First-principles data

According to hybrid DFT (HSE06), GaAl3PAs3 (P3m1) has a calculated band-gap energy of 2.08 eV.
According to hybrid DFT (HSE06), ordered Sn0.2Ge0.8Se (Immm) (-1% uniaxial strain parallel to [001]) has a calculated band-gap energy of 0.00 eV.
According to DFT (r2SCAN), gamma-magnesium orthogermanate has a calculated band-gap energy of 4.05 eV. As measured, Mg2GeO4 (spinel, Fd-3m) has an optical gap of 5.1 eV (film, spectroscopic ellipsometry).
At the hybrid DFT (HSE06) level, NbCo2Si (Fm-3m) shows a calculated band-gap energy of 0.00 eV.
According to hybrid DFT (HSE06), wurtzite InN (P63mc) (+2.25% shear strain between [1-100] and [11-20]) has a calculated band-gap energy of 0.68 eV. Experimentally, unstrained InN (wurtzite, P63mc) has a band gap of 0.7 eV (298 K, approximate).
At the PBEsol0 level, CO2 (P42/mnm) (at 1 GPa) shows a calculated band-gap energy of 9.05 eV.
At the DFT (PBEsol) level, NaCuMnSe2 (Cm) shows a calculated band-gap energy of 0.65 eV.
According to hybrid DFT (HSE06), LiY2RuO6 (C2/m) (at a pressure of 10 GPa) has a calculated band-gap energy of 2.09 eV.
According to hybrid DFT (HSE06), ordered PbHgSe0.5Te1.5 (P-4m2) has a calculated band-gap energy of 1.05 eV.
According to vdW-DF2, carbon tetrafluoride (CF4) (C2/c) (at a pressure of 8 GPa) has a calculated band-gap energy of 9.65 eV.
According to DFT (r2SCAN), ordered Hg0.375Mg0.625S0.875Se0.125 (P3m1) (biaxially strained by +1% in the (0001) plane) has a calculated band-gap energy of 0.95 eV.
According to AM05, BaPbAl4S8 (P422) (under biaxial strain of +3% in the (100) plane, other dimensions fixed) has a calculated band-gap energy of 2.92 eV.
At the PBE0 level, cesium dichlorobromide (CsBrCl2) (P63/mmc) (under biaxial strain of +3% in the (0001) plane, other dimensions fixed) shows a calculated band-gap energy of 4.70 eV.
According to hybrid DFT (HSE06), Mg2SnS2Te (I4/mmm) (remark: doubtful: the gap is so narrow that the bands may be crossed or inverted) has a calculated band-gap energy of 0.13 eV.
At the RS-DDH level, C4H6O2 (P21/c) (at a pressure of 6 GPa) shows a calculated band-gap energy of 8.43 eV.
At the evGW0@r²SCAN level, CsYCdCl6 (P312) shows a calculated band-gap energy of 7.48 eV.
According to hybrid DFT (HSE06), Ba2CdAs2 (Ibam) (on the lattice of Ba2MgAs2) has a calculated band-gap energy of 1.28 eV.
At the EV93 level, Cu2NbVO6 (R3) (-4.5% uniaxial strain parallel to [0001]) shows a calculated band-gap energy of 0.69 eV.
At the DFT (r2SCAN) level, ScRh4In3 (Pmmm) (+3% uniaxial strain parallel to [010]) shows a calculated band-gap energy of 0.00 eV.
At the DD-r²SCANH level, C14H8S2 (P21/c) (with the lattice vectors of C14H8Se2) shows a calculated band-gap energy of 4.70 eV. Experiment gives unstrained C14H8S2 (P21/c) an optical gap of 3.25 eV (powder, absorption edge in diffuse reflectance).
At the DFT (PBEsol) level, Sr2RhFeSn2 (P-4m2) (remark: not the ground state) shows a calculated band-gap energy of 0.00 eV.
According to GW (G0W0@PBE), rutile germania (P42/mnm) (+0.5% uniaxial strain parallel to [100]) has a calculated band-gap energy of 3.61 eV. When unstrained GeO2 (rutile, P42/mnm) is measured, the band gap is 4.68 eV (10 K, optical absorption).
According to DD-r²SCANH, C3H6O (P21/c) has a calculated band-gap energy of 8.08 eV.
At the DFT-LDA level, IrCu3Al4 (Cmmm) shows a calculated band-gap energy of 0.00 eV.
According to GW (G0W0@HSE06), magnesium boron nitride (Mg3BN3) (P4/mmm) (+1.5% uniaxial strain parallel to [001]) has a calculated band-gap energy of 2.19 eV.
At the PBEsol+DMFT level, MnRu2Ga (R-3m) shows a calculated band-gap energy of 0.00 eV.
At the DFT (PBEsol) level, Y5N (R-3m) shows a calculated band-gap energy of 0.00 eV.
According to mBJ, brannerite-type zinc metavanadate (-1% uniaxial strain parallel to [001]) has a calculated band-gap energy of 2.60 eV. When unstrained ZnV2O6 (C2/m) is measured, the band gap is 2.09 eV (powder, diffuse reflectance).
At the DD-RSH-CAM level, C14H8Fe2N6O4S4 (P-1) shows a calculated band-gap energy of 4.66 eV.
At the PBE0 level, WMo2S2Se2Te2 (P3m1) (under biaxial strain of -3% in the (0001) plane, other dimensions fixed) shows a calculated band-gap energy of 0.74 eV.
At the HSEsol level, Pd5PbAs (P4/mmm) (biaxially strained by -2.4% in the (001) plane) shows a calculated band-gap energy of 0.00 eV.
At the hybrid DFT (HSE06) level, BaLaMnRuO6 (I-4) (remark: doubtful) shows a calculated band-gap energy of 1.00 eV.